DFT-PBE run on trigonal lanthanum lutetium oxide (space group P3m1, trigonal), under biaxial strain of -2.4% in the (0001) plane, other dimensions fixed (remark: without LO-TO splitting) finished: maximum zone-center phonon frequency (no LO-TO splitting) = 522 cm-1
PET-OMAD-S+D3(BJ) (machine-learned potential) run on monoclinic Al6P4SbAs (space group Cm, monoclinic) (remark: without LO-TO splitting) finished: maximum zone-center phonon frequency (no LO-TO splitting) = 448 cm-1
PET-OMat-S (machine-learned potential) run on rhombohedral NiAuZn2Ge2 (space group R3m, rhombohedral) (remark: without LO-TO splitting) finished: maximum zone-center phonon frequency (no LO-TO splitting) = 250 cm-1
DFT-PBEsol run on tetragonal indium(III) oxide (space group P-4m2, tetragonal) (remark: without LO-TO splitting) finished: maximum zone-center phonon frequency (no LO-TO splitting) = 598 cm-1 [expt.: In2O3 (cubic bixbyite, Ia-3): highest zone-centre phonon = 628 cm⁻¹ (powder, 300 K, Raman scattering)]
DFT-PBEsol run on carbon, two-dimensional structure, uniaxially strained in-plane by +1%, normal to a shortest lattice vector (remark: doubtful: the k-mesh, or the interpolation on it, may be too coarse; without LO-TO splitting) finished: maximum zone-center phonon frequency (no LO-TO splitting) = 1565 cm-1
DFT (r2SCAN) run on AlB2-type ThAl2, +1.2% [0001] uniaxial strain (remark: without LO-TO splitting) finished: maximum zone-center phonon frequency (no LO-TO splitting) = 401 cm-1
PET-OMat-S (machine-learned potential) run on orthorhombic magnesium silicon nitride (space group Pna21, orthorhombic), +2.4% [010] uniaxial strain, lateral dimensions fixed (remark: without LO-TO splitting) finished: maximum zone-center phonon frequency (no LO-TO splitting) = 914 cm-1 [expt.: unstrained MgSiN2 (wurtzite-derived orthorhombic, Pna21): highest zone-centre phonon = 1026 cm⁻¹ (powder, Raman)]
PW91 run on InGaAsSb (space group R3m) (remark: without LO-TO splitting) finished: maximum zone-center phonon frequency (no LO-TO splitting) = 230 cm-1
DFT-PBE run on monoclinic Ca3Mg3N4 (space group P2/m, monoclinic) (remark: without LO-TO splitting) finished: maximum zone-center phonon frequency (no LO-TO splitting) = 682 cm-1
PET-OMat-S (machine-learned potential) run on SnGeSi3 (space group Cm) (remark: without LO-TO splitting) finished: maximum zone-center phonon frequency (no LO-TO splitting) = 468 cm-1
DFT-PBE run on cubic AgPdAl2 (space group Fm-3m, cubic), fixed LiPdAl2 cell (remark: without LO-TO splitting) finished: maximum zone-center phonon frequency (no LO-TO splitting) = 287 cm-1
rev-vdW-DF2 run on hexagonal MoSeTe (space group P-6m2, hexagonal), under biaxial strain of -3% in the (0001) plane, other dimensions fixed (remark: without LO-TO splitting) finished: maximum zone-center phonon frequency (no LO-TO splitting) = 341 cm-1
DFT-PBEsol run on orthorhombic NaCd (space group Pmmn, orthorhombic) (remark: without LO-TO splitting) finished: maximum zone-center phonon frequency (no LO-TO splitting) = 205 cm-1
DFT-PBEsol run on orthorhombic ordered Sn0.25Si0.75 (space group Fmm2, orthorhombic), under biaxial strain of +1.5% in the (010) plane, other dimensions fixed (remark: without LO-TO splitting) finished: maximum zone-center phonon frequency (no LO-TO splitting) = 460 cm-1
PET-OMat-S (machine-learned potential) run on tetragonal ordered Hg0.2Cd0.8Te (space group I-4, tetragonal) (remark: without LO-TO splitting) finished: maximum zone-center phonon frequency (no LO-TO splitting) = 140 cm-1
MACE-MPA-0 (machine-learned potential) run on CoPt2NiAl4 (space group Pm) (remark: without LO-TO splitting) finished: maximum zone-center phonon frequency (no LO-TO splitting) = 354 cm-1